Q: What does revPBE give for rock-salt RbF [Fm-3m]?
A: The maximum Gamma-point phonon wavenumber with the LO-TO correction is 236 1/cm and the ν_LO(Γ) is 236 1/cm.
In experiments on it, the zone-centre LO phonon is 286 cm⁻¹ (infrared reflectivity oscillator fit).

Q: What does r2SCAN+rVV10 give for ReCl3 [R-3m]?
A: The a is 10.215 angstrom and the lattice parameter c is 20.300 angstrom.
In experiments on ReCl3 (R-3m), a = 10.33, c = 20.36 Å (diffraction).